Calculated properties

- delta-molybdenum mononitride in P6₃mc, no. 186, -2% biaxial strain in the (0001) plane: DFT (LDA) DOS within ~0.4 eV of E_F 0.426 states/eV per atom, strain energy E_s 17.49 meV per atom, ⟨σ_∥⟩ (tension positive) -14.13 GPa
- Au₃Cu₅Sn₈ in Pm, no. 6: DFT-PBEsol DOS within ~0.4 eV of E_F 0.324 states/eV per atom
- PdTeSe in P2₁/c, no. 14, +1.6% uniaxial strain along [001], other dimensions held: DFT-PBE DOS within ~0.4 eV of E_F 0.567 states/eV per atom, strain energy E_s 1.755 meV per atom, σ (uniaxial, tension positive) 1.500 GPa
- WSiC₂ in P3m1, no. 156: DFT-PBE DOS within ~0.4 eV of E_F 0.328 states/eV per atom
- TaNbW2 in P2/m: DFT-PBEsol DOS within ~0.4 eV of E_F 0.692 states/eV per atom
- SbI₄ in Imma, no. 74: r2SCAN+rVV10 (remark: doubtful) DOS within ~0.4 eV of E_F 0.680 states/eV per atom
- Li₂Cr₃SeO₈ in R-3m, no. 166, on the lattice of Li2Cr3TeO8: DFT-PBEsol (remark: doubtful) DOS within ~0.4 eV of E_F 0.203 states/eV per atom, spin polarisation near the Fermi level 99.91 %
- FeO in R-3m: DFT-PBEsol DOS within ~0.4 eV of E_F 0.619 states/eV per atom, largest on-site spin moment 3.230 μ_B; vs observed: FeO (Fm-3m): ordered moment 4.03 μB (for Fe, for the composition Fe₀.₉₉O, at 8 K, by neutron diffraction, on a powder)
- Ti₂AlS₄ in Fd-3m, no. 227, at 9 GPa: DFT-PBEsol DOS within ~0.4 eV of E_F 0.627 states/eV per atom
- carborundum (SiC) in Pmm2, no. 25, +3% biaxial strain in the (100) plane: DFT-PBE DOS within ~0.4 eV of E_F 0.144 states/eV per atom
- HfWN₂ in P-6, no. 174, +0.75% biaxial strain in the (0001) plane: DFT-PBEsol DOS within ~0.4 eV of E_F 0.160 states/eV per atom, strain energy E_s 2.483 meV per atom, ⟨σ_∥⟩ (tension positive) 4.757 GPa
- VSn₂NbTe₈ in P2/m, no. 10: DFT-PBE DOS within ~0.4 eV of E_F 0.660 states/eV per atom, spin polarisation near the Fermi level 21.47 %, largest on-site spin moment 2.282 μ_B
- TiZn₂ Laves phase, +3% biaxial strain in the (0001) plane, other dimensions held: optB86b-vdW (remark: doubtful) DOS within ~0.4 eV of E_F 1.141 states/eV per atom
- pyrite-type iridium ditelluride: MS2 DOS within ~0.4 eV of E_F 0.667 states/eV per atom
- GaB2As3 in P3m1: DFT (LDA) DOS within ~0.4 eV of E_F 0.082 states/eV per atom
- Ag2CoSn in Pm, no spin: WC DOS within ~0.4 eV of E_F 0.762 states/eV per atom
- ScCo₆Ge₆ in P6/mmm, no. 191: DFT-PBE (remark: doubtful) DOS within ~0.4 eV of E_F 0.733 states/eV per atom
- CsCl-type PdMn: RPBE (remark: doubtful) DOS within ~0.4 eV of E_F 0.568 states/eV per atom
- SnSi₅C₃Ge₃ in P3m1, no. 156: WC DOS within ~0.4 eV of E_F 0.131 states/eV per atom
- Zr₆AlSiC₄ in P-6m2, no. 187, on the lattice of Ti6AlSiC4: DFT-PBEsol DOS within ~0.4 eV of E_F 0.340 states/eV per atom
- RuCoNi₂Ge₄ in Pm, no. 6, +3% biaxial strain in the (001) plane: optB86b-vdW DOS within ~0.4 eV of E_F 0.469 states/eV per atom
- BaLaLi₁₀ in Pmmm, no. 47: DFT-PBE DOS within ~0.4 eV of E_F 0.839 states/eV per atom
- Mo₃ReS₈ in P-6m2, no. 187: rev-vdW-DF2 DOS within ~0.4 eV of E_F 0.251 states/eV per atom
- SnSi11 in C222, +1.5% biaxial strain in the (001) plane, other dimensions held: DFT-PBEsol DOS within ~0.4 eV of E_F 0.370 states/eV per atom, ⟨σ_∥⟩ (tension positive) 3.625 GPa